Computed values

Crystal	Space group	Case	Functional	Remark	Calculated VBM–CBM gap [eV]	lab value
trigonal MoW2	#164	+3% biaxial strain in the (0001) plane, other dimensions held	DFT-PBE	-	0.0	-
orthorhombic Cd2O8SSe	#38	-	DFT-HSE06	-	4.2	-
SrCaCu2Sb2	P-3m1	+2% uniaxial strain along [0001]	PBE+D4	-	0.0	-
rutile-type O2Zr	#136	-	DFT-PBE	-	3.5	O2Zr (phase not stated): band gap 6.0 eV (298 K)
orthorhombic AlPS4	#23	+2.4% biaxial strain in the (001) plane, other dimensions held	rev-vdW-DF2	-	2.3	-
orthorhombic ordered Ba0.5Sr0.5CaSn	#31	+5.4% shear strain between [001] and [100]	HSE06@PBE	-	0.6	-
monoclinic Br4CaCd	#10	+3% uniaxial strain along [001]	HSE06@PBE	-	4.1	-
tetragonal O4TaV	#115	-	DFT-r2SCAN	-	0.9	-
tetragonal GeMgO2	#129	-	HSE06@PBE	-	2.4	-
CdS	P63mc	-	B3LYP	-	2.5	CdS (phase not stated): band gap 2.42 eV (direct, bulk)
tetragonal Cu2OSe	#115	-	DFT-PBE	-	0.0	-
α-PbO2-type O2Sn	#60	-	DFT-PBE	-	1.1	O2Sn (Pbcn): band gap 3.74 eV (film, optical transmission)
CsCuTiN2	P-4m2	-	DFT-PBEsol	-	0.5	-
monoclinic PtSe8Sn2Zr	#12	+1.5% shear strain between [001] and [010]	DFT (LDA)	doubtful: the gap is so narrow that the bands may be crossed or inverted	0.1	-
SSeTi	-	two-dimensional (2D) nanosheet, on the lattice of ZrSSe	DFT-HSE06	-	0.9	-
orthorhombic ordered Ga0.5Al0.5Bi	#26	-	DFT-PBEsol	-	0.0	-